First-principles data

cubic CdZnSc₄O₈ in F-43m by PBEsol -> elastic constant C44 79.13 GPa, Poisson's ratio (Hill average) 0.320, longitudinal speed of sound in a polycrystal 7.214 km/s, transverse speed of sound in a polycrystal 3.712 km/s, elastic Debye temperature 534.9 K
trigonal GaAl₂As₃ in P3m1 by PET-MAD-S 1.6 (machine-learned potential) -> shear modulus (Hill average) 39.99 GPa, Young's modulus (Hill average) 100.1 GPa
monoclinic ordered CGe₁.₅Si₃.₅ in Cm by PBEsol -> density of states within about 0.4 eV of the Fermi level 0.150 states/eV per atom
TiVNi2Al in P42/mnm by PBE -> energy of formation -0.37 eV per atom
Fe3S4 in F-43m by LDA+U -> net moment 0.89 μB per atom [measured: Fe3S4 (Fd-3m): saturation moment per atom = 0.5343 μB (powder, 5 K, magnetometry)]
orthorhombic HgBe₃S₂Se₂ in Pmm2, +2% biaxial strain in the (010) plane by r2SCAN -> mean electron mass 0.28 electron masses
trigonal CdMn₃Se₄ in P3m1 by PBE0 -> largest spin moment on one atom 4.543 μB
Co in Fm-3m by revPBE -> elastic constant C12 155.6 GPa, elastic constant C44 136.1 GPa, largest spin moment on one atom 1.772 μB [measured: C12 = 160 GPa (298 K), C44 = 92 GPa (298 K); Co (cubic close-packed (fcc), nanocrystalline, Fm-3m): ordered moment = 1.8 μB (film, 21.6 nm, for Co, 300 K, SQUID magnetometry)]
tetragonal TlAlF₄ in I4/mcm, +1.5% biaxial strain in the (110) plane by PET-OMat-S (machine-learned potential) -> volume 15.0 Å³ per atom [measured: unstrained TlAlF4 (I4/mcm): volume = 14.11 Å³/atom (diffraction)]
Mg3Zn2S5 in C2/m by PBEsol -> mean distance from the S site to its 6 nearest neighbours 2.560 Å
rhombohedral In₂CS in R3m, +2% biaxial strain in the (0001) plane, other dimensions held by PBEsol -> energy relative to the unstrained cell 9.335 meV/atom, mean in-plane stress, positive in tension 3.593 GPa
cubic CoCu in Pm-3m by SevenNet-l3i5 (machine-learned potential) (remark: without LO-TO splitting) -> top optical phonon 279 cm⁻¹
IrCu3Al8 in C222, +3% biaxial strain in the (010) plane by PET-OMAD-S (machine-learned potential) -> energy relative to the unstrained cell 11.29 meV/atom, mean in-plane stress, positive in tension 3.890 GPa
Pb2SSe in R3m by PBE -> lattice constant a 4.775 Å, lattice constant c 23.45 Å, density 5.650 g/cm³, mean distance to the nearest neighbour 2.908 Å, shortest distance from Pb to another atom 2.886 Å
cubic Li₅SbO in F-43m, on the lattice of Li5BiO by MACE-MPA-0 (machine-learned potential) -> lowest optical phonon at the zone centre (negative if imaginary) -46.39 cm⁻¹
hexagonal ordered In₀.₅Ga₀.₅Se in P-6m2, +1.6% biaxial strain in the (0001) plane, other dimensions held by GLLB-SC -> computed smallest direct gap 0.970 eV
tetragonal BaCaHf₂O₆ in P4/mmm by vdW-DF-cx -> mean electron mass 0.46 electron masses
orthorhombic YNbO₄ in Cmmm by SevenNet-0 (machine-learned potential) (remark: without LO-TO splitting) -> top optical phonon 742 cm⁻¹ [measured: YNbO4 (M fergusonite (monoclinic), C2/c): highest zone-centre phonon = 815 cm⁻¹ (powder, Raman-active modes only, Raman spectroscopy)]
GeSi2N4 in Imma by HSE06@PBE -> computed smallest direct gap 3.156 eV
LaH2F in P6/mmm, +1% uniaxial strain along [11-20] by HSE06@PBE -> computed band gap 3.17 eV
tetragonal Ca₂TiSnO₆ in P4/mmm, on the lattice of Pb2TiSnO6 by PBEsol (remark: doubtful) -> mean electron mass 0.66 electron masses
tetragonal Sr₂ZrTiO₆ in I4/m by rev-vdW-DF2 (remark: doubtful) -> hole mass (harmonic mean over directions) 1.844 m_e
monoclinic ordered Si₀.₅Ge₂.₅P₄ in Pm by PBEsol -> volume 22.6 Å³ per atom
elpasolite Cs₂LiLaCl₆ by BLYP -> volume 33.9 Å³ per atom